Simulation summary

K (Im-3m) / r2SCAN+rVV10 / cohesive energy (E_c): 0.92 eV per atom; vs lab value: cohesive energy 0.934 eV per atom (0 K)
L21 InMnNi2 / revTPSS / average volume per atom: 13.2 A^3/atom; vs lab value: volume 13.96 Å³/atom (diffraction)
B3Cd4LuO10 (No. 8) / r2SCAN+rVV10 / unit-cell parameter a: 7.896 Å / b-axis lattice constant: 15.654 Å / unit-cell edge length c: 3.426 Å / angle β between lattice vectors a and c: 99.49 deg
rhombohedral Bi (R-3m) / revPBE+D3 / K_0: 43 GPa; vs lab value: bulk modulus 31.6 GPa